First-principles data

According to r2SCAN, RbKCa2Sb2 in P4mm has a lowest optical phonon at the zone centre (negative if imaginary) of 48.15 cm⁻¹, a mean lattice thermal conductivity at 300 K of 1.101 W/(m K), a lattice thermal conductivity across the c axis at 300 K of 1.329 W/(m K), a lattice thermal conductivity along the c axis at 300 K of 0.644 W/(m K) and a mean lattice thermal conductivity at 300 K with a single isotope of each element of 1.116 W/(m K). According to r2SCAN+rVV10+SOC, barium fluorotitanate (BaTiF6) in Fm-3m has a volume of 22.1 Å³ per atom. According to rVV10, KSnFI2 in P2_1/m (-3% biaxial strain in the (001) plane) has an energy relative to the unstrained cell of 5.392 meV/atom and a mean in-plane stress, positive in tension of -0.967 GPa. At the LAK level, Mo2VSi6 in C222 (on the lattice of Ti2VSi6) shows a density of states within about 0.2 eV of the Fermi level of 0.293 states/eV per atom. At the HSE06 level, lead metaantimonate (PbSb2O6) in C2/m shows a lowest optical phonon at the zone centre (negative if imaginary) of 33.35 cm⁻¹. According to rVV10, Bi4SOSe2Cl4 in Cm (+1.5% uniaxial strain along [001]) has an energy relative to the unstrained cell of 0.144 meV/atom and a uniaxial stress, positive in tension of 0.125 GPa. According to vdW-DF3-opt1, Ge3S3SeTe2 in P31m has a density of states within about 0.2 eV of the Fermi level of 0.673 states/eV per atom. According to r2SCAN, In3GaAs4 in Amm2 (remark: doubtful: the gap is so narrow that the bands may be crossed or inverted) has a computed smallest direct gap of 0.055 eV. Measurements on In0.75Ga0.25As (alloy, F-43m) find a band gap of 0.57 eV (12 K, band-to-band photoluminescence peak). According to vdW-DF-cx, BaSr2NiO4 in C2/c has a net magnetic moment of 0.25 μB per atom. At the r2SCAN+D3(BJ) level, La2Pt2IBr in C2/m shows a density of 7.787 g/cm³, a mean distance to the nearest neighbour of 2.951 Å, a lattice constant a of 23.72 Å, a lattice constant b of 4.362 Å, a lattice constant c of 7.523 Å and a β of the conventional cell of 106.5 °. At the SevenNet-l3i5 (machine-learned potential) level, Ga2Al5P4Sb3 in R3m (+4.5% biaxial strain in the (11-20) plane, other dimensions held) shows an energy relative to the unstrained cell of 40.35 meV/atom and a mean in-plane stress, positive in tension of 5.286 GPa. According to rSCAN, LaYPd4Al2 in P-6m2 (remark: doubtful: it includes the strain energy of another functional's geometry) has a formation energy of -0.94 eV per atom. At the r2SCAN level, InGaAlAs3 in C222_1 shows a hole mass (harmonic mean over directions) of 0.157 m_e. According to LAK, Hg2SnGeP4 in I-4 (on the lattice of Hg2SnGeAs4) has a computed band gap of 0.00 eV. At the PBEsol level, SiSn in R-3m shows a density of states within about 0.2 eV of the Fermi level of 0.269 states/eV per atom and a mean Fermi velocity of 4.506 10⁵ m/s. At the PBEsol level, calcium metaniobate (CaNb2O6) in C2/m shows a bulk modulus of 101 GPa.